Simulation summary

With Boltzmann equation in the hybrid HSE06, we obtain for InCrTeO6 (P-31c) (remark: without scattering by spins) a ratio of the best direction's lattice thermal conductivity to the worst's at 300 K by the Boltzmann equation in HSE06 of 1.33, a lattice thermal conductivity in its worst direction at 300 K by the Boltzmann equation in HSE06 of 13.70 W/(m K) and a mean lattice thermal conductivity in HSE06 at 300 K of 16.74 W/(m K). With Boltzmann equation in the hybrid HSE06, we obtain for CdIn₄Sb₄S (R3m) (remark: k-mesh untested) a ratio of the best direction's lattice thermal conductivity to the worst's at 300 K by the Boltzmann equation in HSE06 of 1.10, a lattice thermal conductivity in its worst direction at 300 K by the Boltzmann equation in HSE06 of 3.42 W/(m K) and a mean lattice thermal conductivity in HSE06 at 300 K of 3.6 W/(m K). With Boltzmann equation in the hybrid HSE06, we obtain for CoPt₃O₆ (Cmmm) (remark: without scattering by spins) a ratio of the best direction's lattice thermal conductivity to the worst's at 300 K by the Boltzmann equation in HSE06 of 1.89, a lattice thermal conductivity in its worst direction at 300 K by the Boltzmann equation in HSE06 of 21.27 W/(m K) and a mean lattice thermal conductivity in HSE06 at 300 K of 29.55 W/(m K). Calculations on Y₂CTe (P6₃/mmc) with Boltzmann equation in the hybrid HSE06 (remark: without scattering by electrons; metallic, and in good metals electrons carry most of the heat; the lattice part leaves out scattering by electrons, so may be too high) yield a ratio of the best direction's lattice thermal conductivity to the worst's at 300 K by the Boltzmann equation in HSE06 of 1.15, a lattice thermal conductivity in its worst direction at 300 K by the Boltzmann equation in HSE06 of 5.17 W/(m K) and a mean lattice thermal conductivity in HSE06 at 300 K of 5.43 W/(m K). With Boltzmann equation in the hybrid HSE06, we obtain for Ag₂CuCoO₄ (P2/m) (remark: without scattering by spins, k-mesh untested) a ratio of the best direction's lattice thermal conductivity to the worst's at 300 K by the Boltzmann equation in HSE06 of 1.21, a lattice thermal conductivity in its worst direction at 300 K by the Boltzmann equation in HSE06 of 37.53 W/(m K) and a mean lattice thermal conductivity in HSE06 at 300 K of 40.82 W/(m K). With Boltzmann equation in the hybrid HSE06, we obtain for Sr2CuTeO6 (I4/m) (remark: without scattering by spins) a ratio of the best direction's lattice thermal conductivity to the worst's at 300 K by the Boltzmann equation in HSE06 of 1.28, a lattice thermal conductivity in its worst direction at 300 K by the Boltzmann equation in HSE06 of 1.76 W/(m K) and a mean lattice thermal conductivity in HSE06 at 300 K of 2.1 W/(m K). Calculations on Nd3GdAl4O12 (Pm) with Boltzmann equation in the hybrid HSE06 (remark: without scattering by spins) yield a ratio of the best direction's lattice thermal conductivity to the worst's at 300 K by the Boltzmann equation in HSE06 of 1.26, a lattice thermal conductivity in its worst direction at 300 K by the Boltzmann equation in HSE06 of 6.27 W/(m K) and a mean lattice thermal conductivity in HSE06 at 300 K of 7.2 W/(m K). Calculations on CrVMoO₇ (P-1) with Boltzmann equation in the hybrid HSE06 (remark: without scattering by spins) yield a ratio of the best direction's lattice thermal conductivity to the worst's at 300 K by the Boltzmann equation in HSE06 of 1.52, a lattice thermal conductivity in its worst direction at 300 K by the Boltzmann equation in HSE06 of 2.92 W/(m K) and a mean lattice thermal conductivity at 300 K by the Boltzmann equation in HSE06 of 3.55 W/(m K). Calculations on chalcopyrite copper thiogallate with Boltzmann equation in the hybrid HSE06 yield a ratio of the best direction's lattice thermal conductivity to the worst's at 300 K by the Boltzmann equation in HSE06 of 1.12, a lattice thermal conductivity in its worst direction at 300 K by the Boltzmann equation in HSE06 of 9.05 W/(m K), a mean width of the phonons, as a share of their frequency, at 300 K by the Boltzmann equation in HSE06 of 3.25 % and a mean lattice thermal conductivity in HSE06 at 300 K of 9.41 W/(m K). In experiments on it, the thermal conductivity is 9.3 W/(m K) (295 K). With Boltzmann equation in the hybrid HSE06, we obtain for AgSnF₆ (P-1) (remark: without scattering by spins) a ratio of the best direction's lattice thermal conductivity to the worst's at 300 K by the Boltzmann equation in HSE06 of 2.47, a lattice thermal conductivity in its worst direction at 300 K by the Boltzmann equation in HSE06 of 0.96 W/(m K) and a mean lattice thermal conductivity in HSE06 at 300 K of 1.73 W/(m K). With Boltzmann equation in the hybrid HSE06, we obtain for disilicon dinitride oxide (Cmc2₁) a ratio of the best direction's lattice thermal conductivity to the worst's at 300 K by the Boltzmann equation in HSE06 of 1.29, a lattice thermal conductivity in its worst direction at 300 K by the Boltzmann equation in HSE06 of 76.67 W/(m K), a mean width of the phonons, as a share of their frequency, in HSE06 at 300 K of 0.4 % and a mean lattice thermal conductivity at 300 K by the Boltzmann equation in HSE06 of 91.41 W/(m K). With Boltzmann equation in the hybrid HSE06, we obtain for Sc7In3N2 (Cmmm) (remark: without scattering by electrons; metallic, and in good metals electrons carry most of the heat; the lattice part leaves out scattering by electrons, so may be too high) a ratio of the best direction's lattice thermal conductivity to the worst's at 300 K by the Boltzmann equation in HSE06 of 2.10, a lattice thermal conductivity in its worst direction at 300 K by the Boltzmann equation in HSE06 of 4.46 W/(m K) and a mean lattice thermal conductivity at 300 K by the Boltzmann equation in HSE06 of 7.60 W/(m K). Calculations on Ga₂AlTe₃ (C2/m) with Boltzmann equation in the hybrid HSE06+D3 (remark: relaxed again to an a axis 7% shorter than its try's) yield a ratio of the best direction's lattice thermal conductivity to the worst's at 300 K by the Boltzmann equation in HSE06 of 4.94, a share of the lattice thermal conductivity that is tunnelling between modes at 300 K by the Boltzmann equation in HSE06 of 1.22 %, a mean width of the phonons, as a share of their frequency, at 300 K by the Boltzmann equation in HSE06 of 0.96 %, a lattice thermal conductivity in its worst direction at 300 K by the Boltzmann equation in HSE06 of 1.70 W/(m K), a mean lattice thermal conductivity at 300 K by the Boltzmann equation in HSE06 of 4.68 W/(m K) and a mean lattice thermal conductivity in HSE06 at 300 K in grains of 20 nm of 1.57 W/(m K). Calculations on CuMgO₂ (Cmme) with Boltzmann equation in the hybrid HSE06 (remark: without scattering by spins) yield a ratio of the best direction's lattice thermal conductivity to the worst's at 300 K by the Boltzmann equation in HSE06 of 1.10, a lattice thermal conductivity in its worst direction at 300 K by the Boltzmann equation in HSE06 of 16.88 W/(m K) and a mean lattice thermal conductivity in HSE06 at 300 K of 17.5 W/(m K). With Boltzmann equation in the hybrid HSE06, we obtain for copper(II) metavanadate (P-1) (remark: without scattering by spins) a ratio of the best direction's lattice thermal conductivity to the worst's at 300 K by the Boltzmann equation in HSE06 of 2.54, a lattice thermal conductivity in its worst direction at 300 K by the Boltzmann equation in HSE06 of 2.35 W/(m K), a mean lattice thermal conductivity at 300 K by the Boltzmann equation in HSE06 of 4.26 W/(m K) and a mean lattice thermal conductivity in HSE06 at 300 K in grains of 20 nm of 3.06 W/(m K). Calculations on Ba₂NiTeO₆ (Fm-3m) with Boltzmann equation in the hybrid HSE06 (remark: without scattering by spins) yield a ratio of the best direction's lattice thermal conductivity to the worst's at 300 K by the Boltzmann equation in HSE06 of 1.00, a lattice thermal conductivity in its worst direction at 300 K by the Boltzmann equation in HSE06 of 4.96 W/(m K) and a mean lattice thermal conductivity at 300 K by the Boltzmann equation in HSE06 of 4.96 W/(m K).